DFT results

When NbRuSi<sub>2</sub> (P4/nmm, #129) is calculated with PBEsol+DMFT, the maximum dynamically screened moment of a d shell in the paramagnetic state is 0.112 μB, the largest instantaneous d-shell magnetic moment is 1.720 μB and the quasiparticle mass enhancement 1/Z is 1.122.
When LiBeAs (P6<sub>3</sub>mc, #186) is calculated with HSE06, the computed minimum direct band gap is 2.492 eV.
When WGaS<sub>4</sub> (C2/m, #12) is calculated with vdW-DF3-opt2, the cell volume per atom is 19 Å³/atom.
When TiNi<sub>4</sub>Au (F-43m, #216) is calculated with HSE06, the formation energy from the elements is -0.2 eV/atom.
We ran PET-OMat-S (machine-learned potential) on In2B6N5P3 (P3m1) and found that its C<sub>11</sub> is 139.1 GPa, its C<sub>12</sub> is 230.5 GPa, its C<sub>13</sub> is 71.96 GPa, its C<sub>33</sub> is 498.9 GPa and its C<sub>44</sub> is 61.35 GPa.
We ran PBEsol on A15 Ta<sub>3</sub>Sn (uniaxial strain ε = -0.5% along [111]) and found that its N(E) within ~0.2 eV of E<sub>F</sub> is 1.193 states/eV per atom.
We ran r²SCAN on CdTe (P4<sub>2</sub>/mnm, #136) and found that its formation energy from the elements is -0.5 eV/atom. When CdTe (F-43m) is measured, the formation enthalpy is -92.5 kJ/mol, or -0.479 eV/atom (single crystal, 298 K).
We ran r²SCAN on Ga<sub>2</sub>S<sub>3</sub> (Pbcn, #60) (remark: without LO-TO splitting) and found that its highest optical phonon frequency at Γ is 399 cm⁻¹. In experiments on Ga2S3 (Cc), the highest zone-centre phonon is 411 cm⁻¹ (powder, infrared spectroscopy).
We ran AK13 on In<sub>2</sub>Ga<sub>4</sub>Sb<sub>5</sub>P (Cm, #8) (remark: doubtful: the gap is so narrow that the bands may be inverted) and found that its electron band mass is 0.04 m_e.
When Sn3Zn2SeSTe3 (Cm) is calculated with PET-MAD-S 1.6 (machine-learned potential), the formation energy from the elements is -0.4 eV/atom.
When Au3AsSe4 (I-42m) is calculated with r2SCAN+D4, the computed bandgap energy is 0.0 eV.
We ran LDA on CsZnI<sub>3</sub> (Cmc2<sub>1</sub>, #36) (P = 6 GPa) and found that its computed bandgap energy is 2.5 eV.
When Ni<sub>2</sub>Au (I4/mmm, #139) is calculated with PET-OMat-S (machine-learned potential), the K<sub>0</sub> is 171 GPa.
When Mg2HfZrPt4 (P4/mmm) is calculated with PET-MAD-S 1.6 (machine-learned potential), the C<sub>44</sub> is 36.41 GPa, the Poisson's ratio (Hill) is 0.438, the v<sub>L</sub> (polycrystal) is 3.558 km/s, the aggregate shear-wave velocity V<sub>S</sub> is 1.182 km/s and the elastic Debye temperature θ<sub>D</sub> is 155.1 K.
We ran r²SCAN on CaScZn<sub>4</sub> (Pmmm, #47) and found that its formation energy from the elements is -0.3 eV/atom.
We ran r2SCAN+D3(BJ) on Ca<sub>2</sub>VO<sub>3</sub> (Immm, #71) (remark: doubtful) and found that its reciprocal of the direction-averaged inverse hole effective mass is 4.797 m_e.